## cubic CaSiO3 perovskite [Pm-3m]
MACE-MPA-0 (machine-learned potential) results
atomic volume: 9.4 Å³/atom
measured: CaSiO3 (P-1): volume 13.36 Å³/atom (diffraction)

## Li4OCl2 [I4/mmm]
DFT-LDA results
wavenumber of the lowest-lying optical phonon at the Brillouin zone centre (negative if imaginary): 134.8 cm⁻¹
mean electronic dielectric constant ε∞: 3.199
isotropically averaged refractive index n(λ → ∞): 1.788
ne − no: -0.005

## B4 MgSe
G0W0+BSE results
refractive index at 589 nm including excitonic effects: 2.213
measured: MgSe (rock salt, Fm-3m): refractive index 2.44 (at 589 nm)

## In5As4Sb [R3m], uniaxial strain ε = +1.5% along [11-20]
DFT (PBEsol) results
elastic strain energy: 1.160 meV/atom
uniaxial stress (+ tensile, − compressive): 0.906 GPa

## NaLuO2 [P63/mmc], ε = +2% along [1-100], all other strain components zero
PET-OMAD-S (machine-learned potential) results
elastic strain energy: 4.375 meV/atom
uniaxial stress (+ tensile, − compressive): 5.228 GPa

## Sn2Ge5C [Cmm2], (100) biaxial strain, ε = +1.6%
HSE06 hybrid DFT results
atomic volume: 22.8 Å³/atom

## Hf2ZrIn [P4/mmm]
DFT (PBEsol) results
DOS near EF (about ±0.2 eV): 0.830 states/eV per atom
⟨vF⟩: 3.626 10⁵ m/s
Voigt–Reuss–Hill shear modulus: 47.87 GPa
modulus of elasticity (Hill average): 124.8 GPa
C11: 200.0 GPa
C12: 27.39 GPa

## Pb2SSe [I41/amd], P = 3 GPa
HSE06 hybrid DFT results
calculated Eg: 0.59 eV
measured: PbS0.5Se0.5 (alloy, Fm-3m) at ambient pressure: band gap 0.33 eV (300 K)